Computed values

WC predicts that the (0001) surface of Co2Mn (space group P-3m1, no. 164) (d_slab = 17.6 Å) (remark: doubtful: it includes the strain energy of another functional's geometry) has a surface energy of 2.55 J/m².
r2SCAN meta-GGA gives a neutral Ti vacancy in TiVC2 (space group P4/mmm) (32-atom cell) a density of states within about 0.4 eV of the Fermi level of 0.363 states/eV per atom.
r2SCAN meta-GGA gives ordered CaMg0.5Cd0.5F4 (space group Pmm2, no. 25) a mean electron effective mass of 0.63 electron masses.
r2SCAN meta-GGA predicts that a freestanding sheet of ordered Hf0.5Ti0.5TeSe has a density of states within about 0.4 eV of the Fermi level of 0.256 states/eV per atom.
AM05 predicts that the (010) surface of ordered Ta0.5Nb0.5 (space group Cmme, no. 67) (d_slab = 7.0 Å) has a work function of 4.32 eV.
rev-vdW-DF2 gives a freestanding sheet of 2H-WS2 (space group P6_3/mmc, no. 194) (2L) a cleavage energy of 0.39 J/m².
DFT (PBE) gives the (0001) surface of 2H-Ag (d_slab = 9.7 Å) a mean distance to the nearest neighbour of 2.917 Å, a distance between the film's outermost nuclei of 7.128 Å and a shortest distance between two atoms of 2.910 Å.
SevenNet-l3i5+D3(BJ) (machine-learned potential) gives Mg4SiGe3N8 (space group P1) a shear modulus (Hill average) of 85.88 GPa, a Young's modulus (Hill average) of 218.4 GPa, a highest zone-centre vibration of the computed cell of 829.9 cm⁻¹, an energy of mixing from MgGeN2 and MgSiN2 in the Pna21 structure of 6.381 meV/atom, a Poisson's ratio (Hill average) of 0.271 and a longitudinal speed of sound in a polycrystal of 8.164 km/s.
DFT (PBEsol) gives SnGeSb2Te5 (space group Cm, no. 8) a volume of 31.1 Å³ per atom.
PET-OMat-S (machine-learned potential) gives a W-on-Sc substitution (W_Sc) in B2 AlSc (space group Pm-3m, no. 221) (on 1 of 16 sublattice sites) a substitution energy of 1.95 eV.
When the (110) surface of CdTe (F-43m) is measured, the ionisation energy is 5.78 eV ((110) face). PBE0@PBE gives the (110) surface of cubic CdTe (d_slab = 7.0 Å) an ionization potential of 6.12 eV.
PBE+D3(BJ) predicts that the (11-20) surface of ordered Sn0.75Ge0.25 (space group P3m1, no. 156) (H-capped slab of thickness 4.5 Å) has an electron affinity of 3.13 eV.
DFT (PBEsol) predicts that a neutral Pt-on-Si antisite defect (Pt_Si) (next to 6 Ni, 2 Pd and 1 Pt) in Ni3Pd2PtSi3 (space group Amm2, no. 38) (36-atom host supercell) has a density of states within about 0.4 eV of the Fermi level of 0.395 states/eV per atom.
vdW-DF-cx gives Cd6S3TeSe2 (space group P31m, no. 157) a hole mass (harmonic mean over directions) of 0.225 m_e and an energy of mixing from Cd2SSe and Cd2STe in the P3m1 structure of -0.984 meV/atom.
DFT (PBE) predicts that the (110) surface of CrCo2Si (space group Fm-3m, no. 225) (d_slab = 6.0 Å) has a surface energy of 2.16 J/m².
DFT (PBEsol) predicts that a slab model of the (100) surface of NbTiO4 (approximately 10 Å in thickness, {110}-oriented in the parent tetragonal frame, sulfur in place of the outermost oxygen) has a net magnetic moment of 0.07 μB per atom.
MACE-MPA-0 (machine-learned potential) predicts that a neutral vacancy on the Co sublattice (V_Co) in CoFe7 (space group I4/mmm, no. 139) (biaxially strained by -2.4% in the (001) plane, supercell of 32 atoms, cobalt-rich) has a formation energy of 1.88 eV.
rev-vdW-DF2 predicts that a neutral Nb self-interstitial (Nb_i) in WNbTe4 (space group P-6m2, no. 187) (24-atom host supercell) has a density of states within about 0.4 eV of the Fermi level of 0.467 states/eV per atom.
DFT (PBE) gives Ni2CoB3 (space group Amm2, no. 38) a lattice constant a of 8.964 Å, a lattice constant b of 2.931 Å and a lattice constant c of 7.296 Å.
DFT (PBE) gives Al3Sc2YN6 (space group P2/m, no. 10) a mean electron effective mass of 0.30 electron masses.
PET-OMat-S (machine-learned potential) predicts that the (10-10) surface of SrAs (space group P-62m, no. 189) (d_slab = 21.4 Å) has a surface energy of 0.70 J/m².
DFT (PBEsol) predicts that a slab model of the (0001) surface of TaGe2 (approximately 9 Å thick, with Al on the outermost Ge sites) has a density of states within about 0.2 eV of the Fermi level of 0.631 states/eV per atom.
DFT-LDA gives the (10-10) surface of hexagonal-diamond Ge (space group P63/mmc) (10.4 Å film, hydrogen-capped) an ionization potential of 4.41 eV.
PBE+D3(BJ) gives Sn2PbO3 (space group P2_1/m, no. 11) a mean spacing of the layers of 4.840 Å.